MgZr2Si (P4/mmm) was studied in HSE06, where its calculated Eg equals 0.0 eV.
Experimentally, O4ScV (I41/amd) has an optical gap of 3.49 eV (77 K, lowest band of the luminescence excitation spectrum). zircon O₄ScV was studied in r²SCAN, where its calculated Eg equals 3.0 eV.
Within MS-PBEl, orthorhombic Cs₄Li₂Na₂Se₃Te (Fmm2) (at 4.5 GPa) is found to have a calculated Eg of 2.8 eV.
ZnHfO3 (R-3) was studied in r²SCAN, where its calculated Eg equals 4.6 eV.
Within HSE06, trigonal CdHg₃Se₈Zn₄ (P3m1) (on the lattice of CdHg3Zn4S8) is found to have a calculated Eg of 0.9 eV.
Within AM05, rhombohedral C₂TiV₂ (R3̄m) is found to have a calculated Eg of 0.0 eV.
ScAlN2 (R-3m) was studied in PBEsol, where its calculated Eg equals 0.7 eV.
In the lab, unstrained AlN (zincblende, F-43m) shows a band gap of 5.34 eV. Within QSGW, zinc-blende AlN (-0.75% uniaxial strain along [111]) is found to have a calculated Eg of 5.7 eV.
KBiW2O8 (I-4) was studied in DD-r2SCANH+SOC, where its calculated Eg equals 4.5 eV.
BaSr2ZrAl2O9 (P-3m1) (-0.5% biaxial strain in the (0001) plane) was studied in HSE12+SOC, where its calculated Eg equals 0.0 eV.
Within r2SCAN+D3(BJ), orthorhombic AlH₄Na (Cmcm) is found to have a calculated Eg of 5.4 eV.
trigonal Se₆SnTiZr (P3m1) (+1% uniaxial strain along [0001]) was studied in r2SCAN+D3(BJ), where its calculated Eg equals 0.3 eV.
monoclinic S₅SeSr₆ (C2/m) was studied in HSE06, where its calculated Eg equals 3.4 eV.
BaNiAs2 (Cmcm) was studied in MVS, where its calculated Eg equals 0.0 eV.
Ta4AlGe (I422) was studied in HSEsol+SOC, where its calculated Eg equals 0.0 eV.
tetragonal HfO₄Sn₂ (P4₂/mbc) (on the lattice of Sn2TiO4) was studied in HSE06, where its calculated Eg equals 2.1 eV.